Ge2Si(001) surface (space group P2/m), 9.7 Å layer with hydrogen surface passivation by GGA-PBEsol -> surface energy γ relative to the bulk crystal and gas-phase H2 0.300 J/m^2
GaIn2Sr4(10-11) surface (space group R-3m), d_slab = 14.3 Å by r2SCAN+D4 -> near-Fermi-level density of states (DOS, window half-width ≈ 0.2 eV) 0.945 states/eV per atom
Pd2Te3, thin (10-10)-oriented layer, ≈11-Å-thick layer by r²SCAN -> computed electronic band gap 0.00 eV
AlInS2 (space group Pnma) by DFT-LDA (remark: doubtful: it includes the strain energy of another functional's geometry) -> ΔE_f -0.92 eV per atom
TiIn2O5 (space group Cmcm), neutral titanium vacancy (V_Ti), 32-site supercell by HSE -> computed largest gap near E_F 2.140 eV, computed energy gap between occupied and unoccupied states 2.140 eV, net spin magnetic moment per cell 2 Bohr magnetons, maximum site-projected spin moment 0.623 Bohr magnetons
PtIr3Mo2W2 (space group Pmm2), neutral platinum on the molybdenum site (Pt_Mo), 32 atoms per supercell, pure elements as reference by r²SCAN -> E_form 0.42 eV
Hf3GeCN (space group P-3m1), aluminum substitutional on germanium (Al_Ge), sublattice concentration 1/6 by HSE (remark: doubtful: it includes the strain energy of another functional's geometry) -> substitution energy 0.09 eV
HfO2(010) surface (space group C2/m), d_slab = 11.8 Å by GGA-PBEsol -> electron affinity (EA) 2.58 eV [observed: HfO2 (phase not stated): electron affinity = 2.5 eV]
SmCuSi (space group P63/mmc) by GGA-PBEsol -> volume per atom 19.6 A^3/atom [observed: volume = 19.39 Å³/atom (diffraction)]
Mn2VNb(110) surface (space group P4/mmm), d_slab = 8.3 Å by r²SCAN (remark: doubtful) -> near-Fermi-level density of states (DOS, window half-width ≈ 0.2 eV) 0.550 states/eV per atom, spin polarization P close to the Fermi level -3.84 %, maximum site-projected spin moment 3.054 Bohr magnetons
In3Se2S2(001) surface (space group C2/m), d_slab = 19.9 Å by r2SCAN+SOC -> electron work function 4.64 eV
V2WNb3C6 (space group Pm) by GGA-PBEsol -> near-Fermi-level density of states (DOS, window half-width ≈ 0.4 eV) 0.444 states/eV per atom
Pt6LaGe3Si (space group P-6m2), gold substitutional on platinum (Au_Pt) (11-fold site), sublattice concentration 1/18 by GGA-PBEsol -> substitution energy 1.14 eV
Ba2CN2Br2 (space group C2/m), (010) surface, 4.6 Å film by HSE -> average nearest-neighbor distance ⟨d_NN⟩ 2.184 Å, slab thickness between the outermost nuclei 3.005 Å, minimum nearest-neighbour distance 1.226 Å
Cu2BaGeS4 (space group P3_121), neutral hydrogen at an interstitial site (H_i), 24-site supercell by r2SCAN+D3(BJ)-ATM -> net spin magnetic moment per cell 1 Bohr magnetons, maximum site-projected spin moment 0.191 Bohr magnetons
CaIrInGa2Al (space group Pmma), (001) surface, 21.3 Å film by r²SCAN -> electron work function 3.19 eV
ScZn2Ga2 (space group I4/mmm), (100) surface, 5.9 Å film by HISS (remark: doubtful) -> near-Fermi-level density of states (DOS, window half-width ≈ 0.2 eV) 0.575 states/eV per atom
Ga2Au4Mg2Sr3 (space group P-3m1), neutral strontium vacancy (V_Sr) (next to 6 Au, 3 Ga and 3 Mg), 44-site supercell by GGA-PBEsol -> near-Fermi-level density of states (DOS, window half-width ≈ 0.4 eV) 0.486 states/eV per atom
Sn2PtS6 (space group C2/m), sheet, 1 layer by GW (G0W0@r2SCAN) -> computed electronic band gap 3.17 eV
AlIn2La6(10-10) surface (space group P-62m), d_slab = 7.3 Å by HSE12s -> near-Fermi-level density of states (DOS, window half-width ≈ 0.2 eV) 1.295 states/eV per atom
VNaCs2F6 (space group R-3m), neutral cesium vacancy (Vac_Cs) (site 1 of 2), 40-site supercell by GGA-PBEsol -> mean outward relaxation of the nearest neighbours around the defect 0.037 Å, max. displacement of host atoms 0.295 Å
Al4CuNiWRu (space group Fmm2) by r2SCAN-L (remark: doubtful: it includes the strain energy of another functional's geometry) -> formation energy referenced to the Pmmm phases of Ru2NiCuAl4 and W2NiCuAl4 24.93 meV/atom
rhombohedral Sb, tantalum at a substitutional site (Ta_Sb), sublattice concentration 1/54 by r2SCAN+rVV10 -> near-Fermi-level density of states (DOS, window half-width ≈ 0.4 eV) 0.262 states/eV per atom
Al5ZnSc6(010) surface (space group Cmmm), d_slab = 7.1 Å by r²SCAN -> average nearest-neighbor distance ⟨d_NN⟩ 2.902 Å, slab thickness between the outermost nuclei 4.958 Å, minimum nearest-neighbour distance 2.881 Å